crystal; space group; theory; atomic volume [Å^3/atom]; lab value
rock-salt zinc(II) oxide; -; PBEsol; 9.7; ZnO (P63mc): volume = 11.80 Å³/atom (diffraction)
monoclinic strontium sulfite (SrSO3); P2_1/m; PBEsol; 13.9; -
rhombohedral Cd3Hg2Te5; R3m; PBE; 36.5; -
rhombohedral In3GaYN5; R3m; PET-OMat-S (machine-learned potential); 15.7; -